DFT results

Te-site W (6-fold site) in Te₄O₉ (R3̄) (1 in 8) was studied in DFT-HSE06, where its computed largest gap near EF equals 3.477 eV and its computed energy of the lowest unoccupied state relative to the highest occupied state equals 3.477 eV.
Experiment gives Ni2SiO4 (Pnma) an ordered moment of 2.08 μB (for Ni, the larger of two sites' moments, at 2 K, by neutron diffraction, on a powder). Ni2SiO4 (Fd-3m) was studied in DFT-HSE06, where its computed largest gap near EF equals 4.622 eV, its computed energy of the lowest unoccupied state relative to the highest occupied state equals 4.622 eV and its maximum local spin moment equals 1.713 μB.
Within HLE16, Se-site I (site 3 of 3) in Zn₂CdSe₃ (Cc) (1 in 18) is found to have a computed largest gap near EF of 2.150 eV and a computed energy of the lowest unoccupied state relative to the highest occupied state of 0.000 eV.
Within DFT-HSE06, Ba-site Y in ZrSc₂BaO₆ (Pmn2₁) (1 in 4) is found to have a computed largest gap near EF of 4.095 eV, a computed energy of the lowest unoccupied state relative to the highest occupied state of 1.442 eV, a cell spin magnetic moment of 1 μB and a maximum local spin moment of 0.287 μB.
Neutral S on the Sn site (site 2 of 2) in Sn₂Hf₃S₅Se₅ (P3m1) (45-atom cell) was studied in DFT-HSE06, where its computed largest gap near EF equals 1.125 eV and its computed energy of the lowest unoccupied state relative to the highest occupied state equals 1.125 eV.
Ta substituting for Hf in HfGeO4 (C2/c) (1 in 4) was studied in PBEsol+SOC, where its computed largest gap near EF equals 3.432 eV and its computed energy of the lowest unoccupied state relative to the highest occupied state equals 0.305 eV.
As measured, undoped GaP0.5As0.5 (alloy, F-43m) has a band gap of 2.05 eV. Within GW (G0W0@HSE06), Ga-site Al (site 4 of 4) in Ga₂PAs (Pmc2₁) (12.5% Al) is found to have a computed largest gap near EF of 1.863 eV and a computed energy of the lowest unoccupied state relative to the highest occupied state of 1.863 eV.
Cd₂MgSe₃ (C2/m) was studied in DFT-HSE06, where its computed largest gap near EF equals 0.829 eV and its computed energy of the lowest unoccupied state relative to the highest occupied state equals 0.829 eV.
Within DFT-r2SCAN, GaIn₇P₄As₄ (Pmm2) is found to have a computed largest gap near EF of 0.585 eV and a computed energy of the lowest unoccupied state relative to the highest occupied state of 0.585 eV.
A neutral Li monovacancy (site 3 of 5) in Li₈TeSe₃O₁₆ (P2) (28-atom cell) was studied in RS-DDH (remark: doubtful: the cell, or its vacuum, may be too small for this result), where its computed largest gap near EF equals 3.973 eV, its computed energy of the lowest unoccupied state relative to the highest occupied state equals 3.973 eV and its maximum local spin moment equals 0.449 μB.
Within DFT-HSE06, Sr-site Ag in TiSrBaS₄ (P2₁/m) (1 in 4) is found to have a computed largest gap near EF of 1.920 eV, a computed energy of the lowest unoccupied state relative to the highest occupied state of 0.947 eV, a cell spin magnetic moment of 1 μB and a maximum local spin moment of 0.218 μB.
When CdTe (P63mc) is measured, the band gap is 1.47 eV (film, UV-Vis absorption). Hg substituting for Cd in wurtzite CdTe (P63mc) (1 in 18) was studied in HISS, where its computed largest gap near EF equals 1.824 eV and its computed energy of the lowest unoccupied state relative to the highest occupied state equals 1.824 eV.
Neutral H in an interstitial position in PbNaCsF₆ (P312) (27-atom cell) was studied in DFT-HSE06, where its computed largest gap near EF equals 2.613 eV, its computed energy of the lowest unoccupied state relative to the highest occupied state equals 1.606 eV, its cell spin magnetic moment equals 1 μB and its maximum local spin moment equals 0.201 μB.
K-site Ca in K₂H₂FeOF₅ (C2/c) (1 in 8) was studied in HSE12, where its computed largest gap near EF equals 4.413 eV, its computed energy of the lowest unoccupied state relative to the highest occupied state equals 0.061 eV, its cell spin magnetic moment equals 19 μB and its maximum local spin moment equals 4.295 μB.
Lu substituting for La in Ba2LaNbO6 (C2/m) (1 in 4) was studied in HSE12, where its computed largest gap near EF equals 5.067 eV and its computed energy of the lowest unoccupied state relative to the highest occupied state equals 5.067 eV.
Within HSE06+D3(BJ), Sb4SeTe5 (Cm) is found to have a computed largest gap near EF of 0.316 eV and a computed energy of the lowest unoccupied state relative to the highest occupied state of 0.316 eV.